Computed values

## rutile GeO<sub>2</sub> (P4<sub>2</sub>/mnm)
HSE06@PBE results
theoretical band-gap energy: 2.93 eV
experimental value: band gap 4.68 eV (rutile)

## zincblende CdSe
HSE06@PBE results
theoretical band-gap energy: 1.24 eV
experimental value: band gap 1.67 eV (zincblende)

## K4OI2 (I4/mmm), (100) surface, 5.4 Å film
PBE+D3(BJ) results
theoretical band-gap energy: 1.74 eV

## LiBO2 (P21/c)
HSE results
theoretical band-gap energy: 7.45 eV
experimental value: optical gap 7.56 eV (vacuum-UV transmission cutoff)

## Hf<sub>4</sub>SeS<sub>3</sub>Te<sub>4</sub>, freestanding sheet
AM05 results
theoretical band-gap energy: 0.00 eV

## cerium iron silicide (CeFeSi), (100) slab, about 8 Å thick (on the ordered crystal's own axes)
GGA-PBEsol results
theoretical band-gap energy: 0.00 eV

## 6H-CdI<sub>2</sub> (P-3m1), freestanding sheet, 2 layers
HSE results
theoretical band-gap energy: 3.31 eV
experimental value: bulk CdI2 (phase not stated): band gap 3.1 eV (bulk)

## Zn<sub>3</sub>SSe<sub>2</sub> (P3m1), (11-20)-oriented surface, 8.0 Å film
HSE06@PBE results
theoretical band-gap energy: 2.99 eV

## CoAgAl intermetallic (I4mm), (100)-oriented surface, 7.3 Å film
GGA-PBE results
theoretical band-gap energy: 0.00 eV

## Hf<sub>2</sub>S<sub>2</sub>TeSe (P-1)
HSE06@PBE results
theoretical band-gap energy: 0.94 eV

## iridium cobalt silicide (IrCoSi<sub>2</sub>) (P2<sub>1</sub>), (100)-oriented surface, 9.1 Å film
GGA-PBE results
theoretical band-gap energy: 0.00 eV

## Mg2CdZnO4 (P3m1), (11-20) surface, 5.0 Å film
GGA-PBE results
theoretical band-gap energy: 1.74 eV